First-principles data

Within PET-OMAD-S+D3(BJ) (machine-learned potential), As<sub>4</sub>In<sub>6</sub>PSb [#6] ((001) biaxial strain, ε = +2%) is found to have a strain energy per atom of 7.522 meV per atom and an average in-plane stress (σ<sub>xx</sub> + σ<sub>yy</sub>)/2 (tensile > 0) of 2.104 GPa.
When NbN (δ, cubic, Fm-3m) is measured, the band gap is 0 eV (a metal, no gap). zinc-blende niobium mononitride was studied in DFT (PBE), where its theoretical bandgap equals 0.00 eV.
C<sub>2</sub>NiY [#38] was studied in DFT (PBEsol), where its volume per atom equals 11.8 Å³ per atom.
GeTiW [#189] was studied in DFT (LDA) (remark: doubtful: it includes the strain energy of another functional's geometry), where its formation energy from the elements equals -0.31 eV atom⁻¹.
O<sub>6</sub>Sc<sub>2</sub>SrZr [#155] was studied in hybrid DFT (HSE06), where its theoretical bandgap equals 4.63 eV.
In the lab, MgS (Fm-3m) shows a volume of 17.61 Å³/atom (diffraction). Within DFT (PBEsol), B4 magnesium sulphide is found to have a volume per atom of 22.5 Å³ per atom.
CsI<sub>6</sub>PtRb [#216] ((111) biaxial strain, ε = -2.4%) was studied in HSE06@PBE, where its theoretical smallest valence-to-conduction band gap at the same k-point equals 1.125 eV.
GaIn<sub>3</sub>S<sub>2</sub>Se<sub>2</sub> [#156] ((0001) biaxial strain, ε = -1%) was studied in PET-OMat-S+D3(BJ) (machine-learned potential) (remark: without LO-TO splitting), where its ω<sub>max</sub>(Γ) equals 287 cm^-1.
Within DFT (r2SCAN), elpasolite F<sub>6</sub>GaKRb<sub>2</sub> is found to have a theoretical bandgap of 6.96 eV.
AlGa<sub>2</sub>LuO<sub>6</sub> [#8] was studied in MACE-MPA-0 (machine-learned potential) (remark: without LO-TO splitting), where its ω<sub>max</sub>(Γ) equals 746 cm^-1.
CdO<sub>2</sub>Sn [#99] (lattice parameters set to MgSnO<sub>2</sub> values) was studied in LDA+U, where its theoretical smallest valence-to-conduction band gap at the same k-point equals 0.847 eV.
Within DFT (PBEsol), Heusler AgAuZn<sub>2</sub> (lattice parameters set to AuCuZn<sub>2</sub> values) is found to have a density of states N(E) averaged over approximately E<sub>F</sub> ± 0.2 eV of 0.221 states/eV per atom and a Fermi-surface average of v<sub>F</sub> of 14.68 10⁵ m/s.
Within PET-OMat-S (machine-learned potential), Ni4GeSi3 [Pm] is found to have a formation energy from the elements of -0.42 eV atom⁻¹.
AlTa [#123] was studied in DFT (r2SCAN), where its density of states N(E) averaged over approximately E<sub>F</sub> ± 0.2 eV equals 0.384 states/eV per atom and its Fermi-surface average of v<sub>F</sub> equals 6.150 10⁵ m/s.
Within DFT (r2SCAN), Mg2Cd6S3Se5 [Cm] (+2% biaxial strain in the (001) plane) is found to have a hole eff. mass (directional harmonic avg.) of 0.424 m_0, a strain energy per atom of 4.306 meV per atom and an average in-plane stress (σ<sub>xx</sub> + σ<sub>yy</sub>)/2 (tensile > 0) of 1.365 GPa.
Within HSEsol, GaInS<sub>2</sub> [#186] (lattice parameters set to InGaSe<sub>2</sub> values) is found to have a theoretical smallest valence-to-conduction band gap at the same k-point of 1.261 eV.